Computed values

We ran MS0 on InGaAl4P6 (space group #156) (-1% biaxial strain in the (0001) plane) and found that its calculated energy gap is 1.47 eV.

We ran DFT (PBEsol) on MoVP (space group #189) (on the lattice of NbVP) and found that its calculated energy gap is 0.00 eV.

We ran sX-LDA on Sn5Ge4C3 (space group #156) and found that its calculated energy gap is 0.00 eV.

When Zn2GaAl (space group #12) (at 4 GPa) is calculated with HSE06 hybrid DFT, the calculated energy gap is 0.00 eV.

We ran HSE06 hybrid DFT on Na2Li2Cl3Br (space group #123) and found that its calculated energy gap is 6.56 eV.

We ran HSE06 hybrid DFT on Ga3AlAs4 (space group #156) and found that its calculated energy gap is 1.41 eV. In experiments on Ga0.75Al0.25As (alloy, F-43m), the band gap is 1.81 eV (film, 300 K, direct, reflectivity).

We ran HISS on MgIn3Ga2O8 (space group #44) and found that its calculated energy gap is 0.00 eV.

We ran HSE06 hybrid DFT on ScInSe2 (space group #166) and found that its calculated energy gap is 0.55 eV.

When Y2O (space group P63mc) is calculated with HSE06 hybrid DFT, the calculated energy gap is 0.00 eV.

When RbKSc2S4 (space group #187) is calculated with DSH, the calculated energy gap is 3.69 eV.

When CdZn3Te4 (space group R3m) (+3% uniaxial strain along [11-20]) is calculated with PBE0, the calculated energy gap is 2.45 eV.

When rock salt NaBr (space group #225) (+3.38% shear strain between [110] and [001]) is calculated with HSE06 hybrid DFT, the calculated energy gap is 5.27 eV. Experiment gives unstrained NaBr (Fm-3m) a band gap of 7.7 eV (single crystal).

We ran HSE06 hybrid DFT on W2IrNi (space group Pmm2) (+1.5% uniaxial strain along [100]) and found that its calculated energy gap is 0.00 eV.

We ran SCAN on Ti4PdInC2 (space group #187) (on the lattice of Ti4CuInC2) and found that its calculated energy gap is 0.00 eV.

When Ca2IrSi (space group #38) is calculated with r2SCAN meta-GGA, the calculated energy gap is 0.00 eV.

When CuPd (space group P3m1) is calculated with WC, the calculated energy gap is 0.00 eV. Measurements on CuPd (Pm-3m) find a band gap of 0 eV (metallic, no gap).

We ran r2SCAN meta-GGA on Mg2NbN3 (space group C2/m) and found that its calculated energy gap is 1.19 eV.

When ScGaN2 (space group #12) is calculated with DD-r2SCANH, the calculated energy gap is 2.31 eV.

We ran DFT-LDA on Pb2CdSnTe4 (space group #10) and found that its calculated energy gap is 0.00 eV.

We ran vdW-DF-cx on Sc3YAl2N6 (space group #164) and found that its calculated energy gap is 0.15 eV.

When ZnCd4S2Se3 (space group #160) (-2% biaxial strain in the (0001) plane) is calculated with DD-r2SCANH, the calculated energy gap is 1.91 eV.

We ran DFT-LDA on InB3N4 (space group #215) (at 12 GPa) and found that its calculated energy gap is 3.45 eV.

When Hf2NbAl (space group #123) (on the lattice of Hf2ZrAl) is calculated with HSE06 hybrid DFT, the calculated energy gap is 0.00 eV.

We ran HSEsol on SrLa3Al8 (space group #156) and found that its calculated energy gap is 0.00 eV.